| compound | space group | system | theory | remark | computed direct band gap [eV] | experiment |
|---|---|---|---|---|---|---|
| monoclinic MgGeN2 | P2_1/c | (010) face, 9.8 Å thick | HSE06 hybrid DFT | - | 3.487 | MgGeN2 (Pna21): band gap 4.28 eV (film, optical transmittance) |
| monoclinic Al2Sr3Ge4 | C2/m | (110) face, 3.9 Å thick | r2SCAN+D3(BJ) | - | 0.273 | - |
| orthorhombic RbH2OF | Pnma | (010) face, 8.3 Å thick | vdW-DF3-opt2 | - | 4.936 | - |
| Mg3HfTi2N6 | C2/m | (010) surface, 4.6 Å film | HSEsol | - | 1.218 | - |
| tetragonal SnHfSr2O6 | I4/m | - | PBE0@PBE | - | 6.685 | - |
| rock salt SrPo | - | (110) face, 11.9 Å thick | HSE06 hybrid DFT | - | 1.598 | - |
| rhombohedral LaRbSe2 | R-3m | - | HSE06 hybrid DFT | - | 3.426 | - |
| hexagonal ordered In0.5Ga0.5Se0.5Te0.5 | P6_3mc | - | r2SCAN+rVV10 | - | 0.950 | - |
| orthorhombic SrHN | Cmcm | (001) face, 13.6 Å thick | HISS | - | 2.766 | - |
| RuSe2 | Pa-3 | (001) surface, 12.0 Å film | HSE06@PBE | - | 1.393 | - |
| orthorhombic AgNa2Cl3 | Immm | (010) face, 11.1 Å thick | r2SCAN meta-GGA | - | 3.441 | - |
| monoclinic Ag2BaSiSe2Te2 | C2 | (100) face, 11.0 Å thick | HISS | doubtful: the cells may differ in a second way, such as a distortion that only some of them made, so their differences needn't come from the stated change | 2.289 | - |
| NiSiSe | - | (100) surface slab, t ≈ 8 Å, outermost Se atoms replaced with Te | MGGAC | doubtful: the gap is so narrow that the bands may be crossed or inverted | 0.206 | - |
| orthorhombic ordered Cd0.75Hg0.25Se | Pmn2_1 | (010) face, 14.9 Å thick | HISS | - | 1.878 | - |
| trigonal AuMgP | P3m1 | (11-20) face, 4.1 Å thick | HSE06 hybrid DFT | - | 1.676 | - |
| KCl2 | C2/m | (010) surface, 10.8 Å film | DFT-LDA | - | 2.014 | - |